Computed values

hexagonal Y5Pb3 in P6_3/mcm / optB86b-vdW / E_form: -0.63 eV/atom; vs observed: formation enthalpy = -518.4 kJ/mol (high-temperature direct synthesis calorimetry)